Within GGA-PBEsol, MnCoNi$_2$ (Pmmm) (ε_[100] = -1.6%, uniaxial) is found to have a net magnetization of 0.00 μ_B/atom.

Within r²SCAN, Mn$_2$PdSSe$_2$ (P3m1) is found to have a net magnetization of 1.33 μ_B/atom.

MnFe3Ni3Co (Pmm2) was studied in revPBE, where its net magnetization equals 1.75 μ_B/atom.

Within LAK, NbMnGe (P$\bar{6}$2m) is found to have a net magnetization of 0.98 μ_B/atom.

Within GGA-PBE, MoMnCo21B6 (F-43m) is found to have a net magnetization of 0.78 μ_B/atom.

MnFeNi$_6$ (Fm$\bar{3}$m) was studied in GGA-PBE, where its net magnetization equals 1.22 μ_B/atom.

GdRu$_2$Ge$_2$ (I4/mmm) (+0.5% equibiaxial strain in (001)) was studied in r2SCAN+rVV10, where its net magnetization equals 1.44 μ_B/atom. Experiment gives unstrained GdRu2Ge2 (I4/mmm) a saturation moment per atom of 1.4 μB (in a saturating field, 2 K, vibrating-sample magnetometry).

RuCuCo (Imm2) (on the lattice of RuIrCo) was studied in GGA-PBE, where its net magnetization equals 0.59 μ_B/atom.

CdCoF$_4$ (Cmmm) was studied in PBEsol+U, where its net magnetization equals 0.50 μ_B/atom.

Fe$_3$Ni$_2$ (C2/m) (ε_[001] = -2.25%, uniaxial) was studied in GGA-PBE, where its net magnetization equals 1.79 μ_B/atom. Measurements on unstrained Fe0.6Ni0.4 (alloy, Fm-3m) find a saturation moment per atom of 1.673 μB (5 K, SQUID magnetometry).

Within r²SCAN, Ru3O4 (Fd-3m) is found to have a net magnetization of 0.20 μ_B/atom.

Within GGA-PBE, Sr3ZrRuO7 (I4mm) (remark: doubtful) is found to have a net magnetization of 0.18 μ_B/atom.

Within rSCAN, a sheet of CoBr$_2$ (cobalt(II) bromide) is found to have a net magnetization of 1.00 μ_B/atom.

CrVSe$_4$ (Imma) (1 GPa) was studied in HSE, where its net magnetization equals 0.60 μ_B/atom.

Within DFT-LDA, InVTe4 (P-6m2) (spins alternating (10-10) planes) is found to have a net magnetization of 0.00 μ_B/atom.

TiV (I4$_1$/amd) (lattice fixed to that of TiNb) was studied in GGA-PBEsol (remark: doubtful), where its net magnetization equals 0.27 μ_B/atom.